PBEsol run on SnLi2N2 (space group P-3m1) finished: volume per atom = 10 A^3/atom
PET-OMAD-S (machine-learned potential) run on In3Li (space group Pm-3m) finished: volume per atom = 22 A^3/atom
SevenNet-l3i5 (machine-learned potential) run on CuZnSn2O6 (space group R3) finished: volume per atom = 12 A^3/atom
PET-MAD-S 1.6 (machine-learned potential) run on MoAl3 (space group I4/mmm) finished: volume per atom = 15 A^3/atom [experiment: MoAl3 (Cm): volume = 15.11 Å³/atom (diffraction)]
LDA run on Sn4S3Se (space group Imm2), -1% uniaxial strain along [100] finished: volume per atom = 23 A^3/atom
PBE+U run on Mn7PbO12 (space group Im-3) finished: volume per atom = 11 A^3/atom
PET-OMAD-S (machine-learned potential) run on ordered Sn0.5Ge0.5Si2N4 (space group Pm), +2.4% biaxial strain in the (001) plane finished: volume per atom = 12 A^3/atom
PBE run on In15Co7Ti4Hf4 (space group Imm2) finished: volume per atom = 18 A^3/atom
PET-OMat-S (machine-learned potential) run on SnTiBa2O6 (space group P4/mmm), +4.5% uniaxial strain along [110] finished: volume per atom = 14 A^3/atom
PBE+D3(BJ) run on ZrSnSSe3 (space group P3m1) finished: volume per atom = 24 A^3/atom
WC run on Ni (space group I4/mmm) finished: volume per atom = 10 A^3/atom [experiment: Ni (Fm-3m): volume = 10.94 Å³/atom (293 K, diffraction)]
PBE run on Co3Cr3Ge2 (space group P-6m2) finished: volume per atom = 12 A^3/atom